Simulation summary

2H-AgGaO2 (space group P6_3/mmc), -2.4% biaxial strain in the (0001) plane by PET-MAD-S 1.6+D3(BJ) (machine-learned potential) (remark: without LO-TO splitting) → ω_max(Γ) 701 1/cm [measured: unstrained AgGaO2 (3-layer polytype, R-3m): highest zone-centre phonon 674 cm⁻¹ (powder, Raman)]
I, freestanding sheet by rev-vdW-DF2 → mean density of states in a window of roughly ±0.4 eV centred on EF 0.658 states/eV per atom
ordered Cd0.2Hg0.8S (space group R3m) by MS2 → calculated bandgap 0.0 eV
KBiHf2O6 (space group Pmm2), +1.5% uniaxial strain along [010] by SCAN → E(ε) − E(0) 1.958 meV/atom, axial stress under uniaxial loading (tensile positive) 3.172 GPa
antifluorite Mg2Pb by PBE (remark: without LO-TO splitting) → ω_max(Γ) 193 1/cm
CuGaOS (space group P3m1) by SevenNet-l3i5 (machine-learned potential) → lowest ω_opt(Γ) (< 0 if imaginary) 54.13 1/cm
perovskite CsCdF3 by PET-OMat-S (machine-learned potential) → polycrystalline longitudinal sound velocity 4.007 km/s, S-wave velocity of the polycrystalline material 2.121 km/s, elastic Debye temperature θD 264.6 K [measured: longitudinal speed of sound 4.226 km/s (cubic perovskite, 298 K, Hill average of single-crystal elastic constants, ultrasonic pulse), Debye temperature 284.2 K (perovskite (cubic), 298 K, from elastic constants, from room-temperature elastic constants, Hill average)]
CsLaTi2S6 (space group P-6m2) by PBE → mean density of states in a window of roughly ±0.2 eV centred on EF 0.272 states/eV per atom
Al2InN3 (space group Immm) by PET-OMat-S (machine-learned potential) → volume 10 Å³ per atom
CdZnTe2 (space group P3m1) by PBE (remark: without LO-TO splitting) → ω_max(Γ) 165 1/cm
cubic ZnSe, -1.5% biaxial strain in the (001) plane by Stillinger-Weber (force field) → E(ε) − E(0) 2.924 meV/atom, average in-plane normal stress (+ tensile, − compressive) -1.386 GPa
AlB4As5 (space group R3m) by rev-vdW-DF2 → volume 16 Å³ per atom
Zr2VRu3Si3 (space group Amm2) by PET-OMat-S (machine-learned potential) → lowest ω_opt(Γ) (< 0 if imaginary) 102.3 1/cm
TiTa2W3 (space group P2/m), -1.2% biaxial strain in the (100) plane by LAK → mean density of states in a window of roughly ±0.2 eV centred on EF 0.832 states/eV per atom
WMoAgAl5 (space group P4/mmm), +3.6% biaxial strain in the (100) plane by EAM (force field) → volume 17 Å³ per atom
GeSiN2O (space group Cm) by PBEsol → calculated direct band gap 3.670 eV